PBEsol run on PtPdTe2(11-20) in P-3m1, #164, 6.3 Å thick film finished: average nearest-neighbor distance = 2.653 Å, film thickness t from the outermost nuclear positions = 4.100 Å, shortest interatomic distance = 2.641 Å
PBEsol run on cubic gallium phosphide finished: V/N = 20.1 Å³ per atom; vs observed: volume 20.24 Å³/atom (diffraction)
r2SCAN+rVV10 run on PtTe in R-3m, #166 (remark: doubtful: two programs disagree under rev-vdW-DF2) finished: E_f = -0.38 eV atom⁻¹
PBEsol run on vanadium diselenide in P-3m1, #164, 2D sheet, 2-layer slab (remark: doubtful) finished: net spin moment = 0.00 μB per atom
MACE-MPA-0 (machine-learned potential) run on zinc-blende SnGe finished: V/N = 28.5 Å³ per atom
revPBE+D3(BJ) run on Cd3S2Se in P3m1, #156, Cl incorporated on the Se sublattice (site 2 of 2), dopant: Cl, 16.7% finished: computed maximum bandgap in the neighbourhood of the Fermi energy = 0.855 eV, computed energy gap between occupied and unoccupied states = 0.000 eV
r²SCAN run on Mg5Se2Te3 in C2/m, (100) surface, 18.3 Å film finished: average nearest-neighbor distance = 2.738 Å, film thickness t from the outermost nuclear positions = 17.73 Å, shortest interatomic distance = 2.534 Å
PBE+D4 run on RbCsH2(11-20) in R-3m, #166, 4.3 Å thick film (remark: doubtful: it includes the strain energy of another functional's geometry) finished: surface formation energy = 0.26 J/m²
PBEsol run on WMoO6 in Pmc21, sheet, 1 layer (remark: doubtful: it includes the strain energy of another functional's geometry) finished: E_f = -2.03 eV atom⁻¹
SevenNet-0 (machine-learned potential) run on Fe3CrCo2O8 in R-3m, #166 (remark: not the ground state) finished: aggregate shear-wave velocity V_S = 3.082 km/s, Debye temperature from elastic constants = 461.1 K
r²SCAN run on Cu3Au-type Pt3Mn(111), 20.1 Å thick film finished: vacuum work function = 5.17 eV
PBEsol run on Bi2MnTe4, neutral Mn vacancy in a sheet, +0.8% in-plane biaxial strain, 28-atom supercell, referenced to the pure elements (remark: doubtful) finished: formation energy = 0.05 eV
MACE-MPA-0 (machine-learned potential) run on Fe2Mn in P-3m1, #164 finished: lowest optical-branch frequency at the BZ center (negative for an imaginary mode) = 127.6 1/cm
PBEsol run on W2CuLi2O8 in P-1, #2 finished: largest single-site spin moment (m_max) = 0.568 Bohr magnetons; vs observed: ordered moment 0.65 μB (for Cu, at 1.5 K, by neutron diffraction, on a polycrystal)
PBEsol run on Al6P4AsSb in Cm, #8 finished: unit cell dimension a = 14.73 Å, b-axis lattice constant = 3.963 Å, c lattice constant = 9.464 Å
SCAN run on Na3HF2(100) in C2/m, #12, 10.0 Å thick film (remark: doubtful: it includes the strain energy of another functional's geometry) finished: surface formation energy = 0.62 J/m²